Computed values

Calculations on Hg3Mn4S3Te4 [R3m] (on the lattice of Hg3Zn4S3Te4) with PBEsol+DMFT yield a largest lasting moment of a d shell in the paramagnet of 4.503 μB and a largest instantaneous moment of a d shell of 4.547 μB.
With GGA-PBEsol, we obtain for Pt5Ni4 [C2/m] a net moment of 0.4 μB/atom.
Calculations on MnFe3S4 [P-42m] (on the lattice of MnFe3Se4) with r²SCAN yield a net moment of 0.1 μB/atom.
With rev-vdW-DF2, we obtain for Ti3Zr2SSe9 [P3m1] a volume of 23 Å³/atom.
Calculations on pyrochlore Y2V2O7 (+2.25% biaxial strain in the (111) plane, other dimensions held) with GGA-PBEsol yield a net moment of 0.2 μB/atom.
With r²SCAN, we obtain for GaAl3BN5 [R3m] (on the lattice of InAl3BN5) a mean electron mass of 0.42 m_e.
With PET-OMat-S (machine-learned potential), we obtain for RuRe3 [P2_1/m] a bulk modulus of 322 GPa.
With revM11, we obtain for K5AuAs2 [R-3m] a calculated smallest direct gap of 5.618 eV.
Calculations on Sr3TiAl2O9 [P-3m1] (+3% uniaxial strain along [0001]) with GGA-PBEsol yield a volume of 11 Å³/atom.
Calculations on Ta2PtSi2 [Immm] with r²SCAN yield an elastic Debye temperature of 393.8 K.
Calculations on Co2NiIn [P4/mmm] with HSE yield a density of states within about 0.2 eV of the Fermi level of 0.333 states/eV per atom, a spin polarisation near the Fermi level of -16.33 % and a largest spin moment on one atom of 2.239 μB.
With PET-OMat-S (machine-learned potential), we obtain for CuWO3F2 [P2_1/m] (at 4 GPa) a volume of 13 Å³/atom.
Calculations on Zr5TaRu8Ga2 [P2/m] (+2.4% biaxial strain in the (100) plane) with GGA-PBEsol yield a density of states within about 0.4 eV of the Fermi level of 0.311 states/eV per atom, an energy relative to the unstrained cell of 18.19 meV/atom and a mean in-plane stress, positive in tension of 7.477 GPa.
With GGA-PBEsol, we obtain for Fe6CoMn2Ni3 [P4mm] (remark: doubtful) a reflectance at 589 nm of 68.55 %, a refractive index at 589 nm of 3.245, an extinction coefficient at 589 nm of 4.822, a refractive index at 193 nm of 1.284 and an extinction coefficient at 193 nm of 1.935.
With GGA-PBEsol, we obtain for Sc2Zn5Pb [Amm2] a volume of 18 Å³/atom.
Calculations on Ti6Ga2Se [Fm-3m] with HSE (remark: without LO-TO splitting) yield a top optical phonon of 403 cm-1.
As measured, Cs2PtI6 (Fm-3m) has a volume of 38.59 Å³/atom (diffraction). Calculations on Cs2PtI6 [Fm-3m] with GGA-PBEsol yield a volume of 40 Å³/atom.
With SevenNet-l3i5 (machine-learned potential), we obtain for Ti2Mo5 [I4/mmm] a shear modulus (Hill average) of 40.23 GPa, a Young's modulus (Hill average) of 113.2 GPa, an elastic constant C11 of 278.5 GPa, an elastic constant C12 of 157.6 GPa, an elastic constant C13 of 172.6 GPa and an elastic constant C33 of 259.6 GPa.
Calculations on FeRh2Al3 [P4/mmm] (+1.8% shear strain between [100] and [001]) with PET-OMat-S (machine-learned potential) yield an energy relative to the unstrained cell of 1.507 meV/atom and a shear stress of 2.079 GPa.
With vdW-DF-cx, we obtain for TiWRu3Co2Ni [I212121] (at 4 GPa) a density of states within about 0.4 eV of the Fermi level of 0.990 states/eV per atom.
With r²SCAN, we obtain for NbRh2Al [Fm-3m] an energy of formation of -0.7 eV/atom.
Calculations on CoNi12Ga3 [P4/mmm] with MACE-MPA-0 (machine-learned potential) yield a volume of 11 Å³/atom.
Calculations on Sn2SiGe2 [R3m] (+1.2% biaxial strain in the (0001) plane) with r²SCAN yield a strain normal to the (0001) plane of -0.567 %.
With HSE, we obtain for Ba2Au2AsSb [P-6m2] a calculated band gap of 0.0 eV.
With optB88-vdW, we obtain for Ag4In4S6TeSe [P1] a hole mass (harmonic mean over directions) of 0.196 m_e.
Calculations on TaCo2Al5 [I4/mmm] (at 6 GPa) with HSE yield a calculated band gap of 0.0 eV.
With GGA-PBEsol, we obtain for BaSrPdAg3Ga4 [I2_12_12_1] (+3% uniaxial strain along [001]) a volume of 22 Å³/atom.
Calculations on Ba2Pd3O5 [Cmmm] with HSE (remark: doubtful) yield a calculated band gap of 0.8 eV.
Experiment gives AgF (Fm-3m) a band gap of 2.8 eV (rocksalt, indirect). Calculations on rocksalt AgF with LDA yield a calculated band gap of 0.0 eV.
With r²SCAN, we obtain for Ca2Pd2TeSeO12 [C2] a mean electron mass of 2.79 m_e.
With GGA-PBEsol, we obtain for Ba2IrAu [R3m] (+2.4% biaxial strain in the (0001) plane, other dimensions held) (remark: doubtful: the average over energy may be far from the value at the Fermi level itself, and can even change the other way) a density of states within about 0.2 eV of the Fermi level of 0.690 states/eV per atom.
With GGA-PBEsol, we obtain for Co6PtGe4 [P3m1] an energy of formation of -0.1 eV/atom.